Simulation summary

- Ca1 Cd1 Mg2 Se4 (space group No. 8), ε_biax = +3% in the (001) plane: DFT (r2SCAN) a 16.50 angstrom, lattice constant b 4.484 angstrom, c-axis lattice parameter 7.350 angstrom, ρ 3.625 g/cm^3, average nearest-neighbor distance 2.626 angstrom, min. Mg–1NN distance 2.574 angstrom
- epsilon-GaTe (space group P-6m2): PBE+D3(BJ) ρ 5.493 g/cm^3, average nearest-neighbor distance 2.560 angstrom, a 4.083 angstrom, c-axis lattice parameter 16.52 angstrom, mean Te-site bond distance (CN = 3) 2.681 angstrom; vs measured: GaTe (monoclinic, C2/m): density = 5.44 g/cm³
- Ca1 O6 Ta2 (space group No. 136), ε_biax = +0.8% in the (100) plane: PBE0@PBE calculated bandgap energy 5.05 eV; vs measured: unstrained Ca1 O6 Ta2 (phase not stated): band gap = 4.0 eV
- Fe1 Ni1 Si1 V1 (space group No. 119), at 4 GPa: DFT (PBE) net magnetic moment μ 0.00 μB per atom
- Mg3PAs (space group Cmme), -1% biaxial strain in the (100) plane: DFT (PBEsol) V/N 22.5 Å³/atom
- Pb3 Si3 Sn2 (space group No. 6): DFT (r2SCAN) near-Fermi-level density of states (DOS, window half-width ≈ 0.2 eV) 0.248 states/eV per atom
- Al4 Mg3 (space group No. 12): PET-MAD-S 1.6 (machine-learned potential) bulk modulus B 55 GPa
- ZrS2, sheet: DFT (r2SCAN) electron affinity (EA) 5.23 eV
- Hf1 O10 Ti1 W2 (space group No. 25): PET-OMat-S (machine-learned potential) V/N 12.9 Å³/atom
- Ca1 O6 Pb1 Sn2 (space group No. 121): DFT (r2SCAN) formation energy per atom -2.03 eV/atom
- TiMo3CN3 (space group P3m1), -2.25% biaxial strain in the (11-20) plane, other dimensions held: DFT (r2SCAN) near-Fermi-level density of states (DOS, window half-width ≈ 0.4 eV) 0.409 states/eV per atom, total energy per atom referenced to zero strain 29.15 meV per atom, average in-plane stress (σ_xx + σ_yy)/2 (tensile > 0) -21.30 GPa
- In1 Se1 (space group No. 58), fixed InS cell: WC calculated bandgap energy 0.77 eV; vs measured: unstrained In1 Se1 (R3m): band gap = 1.35 eV (at an unstated temperature, from exciton peaks in transmission)
- ScMgGe (space group P63/mmc): DFT (PBE) formation energy per atom -0.47 eV/atom
- F1 Ta2 (space group No. 69): PET-MAD-S 1.6 (machine-learned potential) V/N 16.0 Å³/atom
- Nb5MoC3O3 (space group P3m1), on the lattice of Nb5MoC3N3: DFT (r2SCAN) near-Fermi-level density of states (DOS, window half-width ≈ 0.4 eV) 0.433 states/eV per atom
- HfTiO4 (space group Pmn21), at 2 GPa: DFT (PBE) V/N 11.6 Å³/atom